Calculations on tetragonal GaGeKS₄ (I4̄) (on the lattice of KGaSnS4) with DFT (LDA) yield a calculated energy band gap of 2.61 eV.
Calculations on Li2LaScTe4 (P2/m) with PET-MAD-S 1.6 (machine-learned potential) yield an incompressibility of 34 GPa.
Calculations on orthorhombic BaF₂ with DFT (r2SCAN) yield a D_calc of 5.455 g/cm³, a nearest-neighbor distance averaged over all atoms of 2.632 angstrom, a unit-cell edge length a of 6.679 angstrom, a lattice constant b of 4.035 angstrom, a unit-cell edge length c of 7.921 angstrom and a mean distance between the barium site and the 7 closest atoms of 2.673 angstrom. Experiment gives it a density of 5.409 g/cm³ (orthorhombic).
Calculations on tetragonal Ti-W-Cu compound Ti₃WCu₂ (P4/mmm) with DFT (r2SCAN) yield a volume of 14.9 Å^3/atom.
With revTPSS, we obtain for CuAu-ordered CuInS2 (P-4m2) (+1.5% biaxial strain in the (110) plane) a calculated energy band gap of 0.00 eV. In experiments on unstrained CuInS2 (chalcopyrite, I-42d), the band gap is 1.53 eV (single crystal, 300 K, spectroscopic ellipsometry).
With DFT (LDA), we obtain for rhombohedral F₃Li₃MoO₃ (R3) (at 1.5 GPa) a calculated minimum vertical band gap of 4.205 eV.
Calculations on monoclinic sodium scandium bismuth sulfide (Na₂ScBiS₄) (P2/m) with RS-DDH yield a calculated minimum vertical band gap of 3.046 eV.
Calculations on tetragonal gold magnesium gallium oxide (AuMg₂GaO₄) (I4̄2m) with DFT-PBEsol yield a volume of 12.7 Å^3/atom.
With DFT-PBEsol, we obtain for monoclinic Br₃Cl₃Cs₂Te (Cm) (remark: doubtful: it relaxed to a cell whose proportions differ from the given one's by over 8%) a lowest optical phonon frequency at Γ (imaginary shown as negative) of 24.78 cm^-1, an average high-frequency dielectric constant of 3.780 and a polarization-averaged long-wavelength refractive index of 1.944.
Calculations on trigonal Pd₃S₃Se₂Te (P3m1) with r2SCAN+rVV10+SOC yield an electronic DOS in a window of about ±0.2 eV centered on the Fermi energy of 0.372 states/eV per atom.
Calculations on tetragonal beryllium lead antimonide (BePbSb₂) (I4̄2d) (+2% biaxial strain in the (100) plane) with DFT (r2SCAN) yield an electronic DOS in a window of about ±0.2 eV centered on the Fermi energy of 0.101 states/eV per atom, an elastic strain energy of 5.192 meV atom⁻¹ and a mean biaxial stress (tension positive) of 1.377 GPa.
Calculations on tetragonal strontium lithium nitride (SrLiN) (I4mm) with DFT-PBEsol yield a lowest optical phonon frequency at Γ (imaginary shown as negative) of -116.8 cm^-1.